Ba3ZrTi2O9 (space group Amm2), V_O[0] (next to 2 Ti), 30-atom simulation cell, with respect to the elemental phases
functional: r2SCAN
defect formation energy: 6.25 eV

BeZnS2 (space group Cm)
functional: PBEsol
calculated band gap: 2.90 eV

Ta2RuAl3 (space group P63/mmc)
functional: PBEsol
elastic stiffness coefficient c33: 319.5 GPa
elastic stiffness coefficient c44: 119.1 GPa
Voigt-Reuss-Hill Poisson ratio ν_VRH: 0.268
polycrystalline longitudinal sound velocity: 5.765 km/s
isotropic aggregate VS: 3.243 km/s
elastic-constant Debye temperature TD: 434.6 K

Sr2MnPt3Si4 (space group P-4m2)
functional: PBEsol
ΔHf: -0.81 eV per atom

Au4In2Sb (space group P21/m), V_Au[0] (10-fold site), 28-atom simulation cell, with respect to the elemental phases
functional: r2SCAN
defect formation energy: 0.51 eV

RbMgSbBr6 (space group P312), Te_Br, x_Te = 5.56%
functional: PBEsol+D3(BJ)
total magnetization of the cell: 1 μ_B
maximum spin magnetic moment on a single atom: 0.354 μ_B

Au4CuSn3 (space group P-6m2), Cd substituting for Cu, 1 in 4
functional: optPBE-vdW
remark: doubtful: it includes the strain energy of another functional's geometry
substitution energy: -0.82 eV

CsGdZnTe3 (space group Cmcm)
functional: PBEsol
lattice parameter a: 4.377 angstrom
unit-cell edge length b: 16.76 angstrom
unit-cell edge length c: 11.58 angstrom
experiment: a = 4.416, b = 16.715, c = 11.699 Å (153 K, diffraction, on the paper's own axes)